First-principles data

We ran r²SCAN on orthorhombic CdHg$_{3}$Se$_{2}$Te$_{2}$ (space group Cmm2, orthorhombic) and found that its energy of formation is -0.3 eV per atom.

In the lab, Sr2PbO4 (Pbam) shows a formation enthalpy of -1565 kJ/mol (powder, 298.15 K, isoperibol solution calorimetry in 6M HCl). We ran MACE-MPA-0 (machine-learned potential) on orthorhombic Sr$_{2}$PbO$_{4}$ (space group Pbam, orthorhombic) and found that its energy of formation is -2.2 eV per atom.

We ran GGA-PBEsol on rhombohedral HgGa$_{2}$Se$_{2}$ (space group R$\bar{3}$m, rhombohedral) and found that its energy of formation is -0.4 eV per atom.

We ran DFT-LDA on rhombohedral ScSbFe$_{2}$O$_{6}$ (space group R3, rhombohedral) (remark: not the ground state; doubtful: it includes the strain energy of another functional's geometry) and found that its energy of formation is -1.9 eV per atom.

We ran GGA-PBEsol on Zr4Ga2CN (space group P-3m1) and found that its energy of formation is -1.0 eV per atom.

When hexagonal Hf$_{4}$C$_{2}$AsSe (space group P$\bar{6}$m2, hexagonal) is calculated with BEEF-vdW, the energy of formation is -1.1 eV per atom.

When Li2HgPbTe4 (space group I-42m) is calculated with GGA-PBEsol, the energy of formation is -0.4 eV per atom.

When rhombohedral In$_{3}$GaAs$_{3}$Bi (space group R3m, rhombohedral) is calculated with GGA-PBEsol, the energy of formation is -0.1 eV per atom.

We ran HSE on monoclinic ZrNbSe$_{4}$ (space group P2/m, monoclinic) (remark: doubtful: it includes the strain energy of another functional's geometry) and found that its energy of formation is -1.2 eV per atom.

We ran HSE on monoclinic Ga$_{2}$SbTe$_{3}$Se (space group Cm, monoclinic) and found that its energy of formation is -0.2 eV per atom.

When hexagonal ScCuIn (space group P6$_{3}$/mmc, hexagonal) is calculated with AM05, the energy of formation is -0.3 eV per atom.

When Mg4STe3 (space group Amm2) is calculated with MS-PBEl, the energy of formation is -1.0 eV per atom.

In experiments on InTe (I4/mcm), the formation enthalpy is -17.2 kcal/mol (298 K). When hexagonal InTe (space group P$\bar{6}$m2, hexagonal) is calculated with PET-OMAD-S+D3(BJ) (machine-learned potential), the energy of formation is -0.2 eV per atom.

We ran r²SCAN on rhombohedral CsLuSSe (space group R3m, rhombohedral) and found that its energy of formation is -2.0 eV per atom.

When trigonal KLiZrF$_{6}$ (space group P312, trigonal) is calculated with SCAN+rVV10, the energy of formation is -3.7 eV per atom.

We ran SCAN on Cu3Te2 (space group P4mm) and found that its energy of formation is -0.1 eV per atom.